LiAc4HgGe2 (R-3m, No. 166), uniaxial strain ε = +3% along [0001] by PBEsol => V/N 29.8 Å³ per atom
rhombohedral Bi (R-3m) by PET-MAD-S 1.6 (machine-learned potential) => V/N 36.8 Å³ per atom; vs lab value: volume = 35.38 Å³/atom (diffraction)
YGa2InN4 (I-4m2, No. 119) by PET-MAD-S 1.6 (machine-learned potential) => V/N 11.7 Å³ per atom
Sn2PtS4Se2 (P3m1), at 2 GPa by optB88-vdW => V/N 22.0 Å³ per atom